| Compound | Space group | Case | Method | Remark | Result | expt. |
|---|---|---|---|---|---|---|
| orthorhombic K$_{4}$H$_{3}$Br | Pmmm | - | PET-MAD-S 1.6 (machine-learned potential) | - | heat of formation -0.70 eV atom⁻¹ | - |
| orthorhombic MoP$_{2}$ | Cmc2$_{1}$ | +4.5% shear strain between [001] and [010] | LDA | - | calculated band gap 0.00 eV | unstrained MoP2 (orthorhombic Cmc21): band gap 0 eV (metallic, no gap) |
| rhombohedral AuGaO$_{2}$ | R$\bar{3}$m | - | HSE06 | - | mean atomic volume 12.0 A^3/atom | - |
| rhombohedral LuZnPO | R$\bar{3}$m | - | PET-OMat-S (machine-learned potential) | without LO-TO splitting | maximum zone-center phonon frequency (no LO-TO splitting) 479 cm^-1 | - |
| monoclinic Li$_{3}$Mg$_{2}$BiO$_{6}$ | C2/m | - | HSE06 | - | heat of formation -1.96 eV atom⁻¹ | - |
| hcp Fe | P63/mmc | +0.75% shear strain between [0001] and [1-100] | PBEsol | - | minimum optical phonon frequency ω$_{min}$ at the Γ point (imaginary modes negative) 247.8 cm^-1 | - |
| Cu2TiP2 | P-3m1 | - | LDA | - | N(E) within ~0.2 eV of E$_{F}$ 0.199 states/eV per atom | - |
| B20 PtAl | P2$_{1}$3 | - | LDA | - | N(E) within ~0.2 eV of E$_{F}$ 0.209 states/eV per atom | - |